Computed values

Within r2SCAN+rVV10, F2 Mo1 O4 Ti1 (space group Pc) is found to have a density of 4.05 g/cm³, an energy above competing phases of 12 meV/atom and a cohesive energy of 5.84 eV/atom.

In the lab, MgSiAs2 (I-42d) shows a band gap of 1.83 eV. chalcopyrite MgSiAs2 (space group I-42d) (light: lamp, lifetime: 1, gap: HSE06, bands: semilocal) was studied in HSE06, with r2SCAN's spin-orbit correction, where its calculated band gap in the cell equals 1.78 eV.

O5 Ru2 (space group C2/c) was studied in HSE06 hybrid DFT, where its mean altermagnetic splitting in HSE06 equals 0.090 eV.

Cu3 Mg1 O12 Si4 (space group Pmc2₁) was studied in r2SCAN+U, where its largest atomic moment equals 0.74 μB, its magnetisation equals 0.00 T and its lead of parallel spins over the best other order equals -2 meV per magnetic atom.